Benchmark for Ag2SO4 (Fddd)

Density. Calculations give 5.78 g/cm³ with LDA and 5.71 g/cm³ with r²SCAN+rVV10. In the lab it is 5450 kg/m³, or 5.45 g/cm³ (302 K), 5.5 g/cm³, 5.363 g/cm³ (298 K) and 5.46 g/cm³ (298 K).

Formation energy. Calculations give -1.013 eV/atom with r²SCAN+rVV10 and -1.057 eV/atom with LDA. In the lab it is -715 kJ/mol, or -1.06 eV/atom (formation enthalpy, orthorhombic, 298 K) and -170.8 kcal/mol, or -1.058 eV/atom (formation enthalpy, 298 K).

Volume. Calculations give 12.8 Å³/atom with LDA and 12.96 Å³/atom with r²SCAN+rVV10. Experiment gives 13.40 Å³/atom (diffraction).

Band gap. Calculations give 3.12 eV with HSE06, 1.73 eV with r²SCAN+rVV10 and 1.05 eV with LDA. Measurements give 3.86 eV (optical gap, at room temperature, by diffuse reflectance, on a polycrystalline sample).